Simulation summary

Crystal & Symmetry & experimental value & Theory & Remark & Result \\
\hline
SnSe₂ & P2₁ & SnSe2 (P-3m1): volume = 25.74 Å³/atom (diffraction) & HSE06 hybrid DFT & - & cell volume per atom 34.6 Å^3/atom \\
Hg₂Cd₂SeTe₃ & Amm2 & - & DFT (PBEsol) & without LO-TO splitting & top zone-centre optical mode 169 cm-1 \\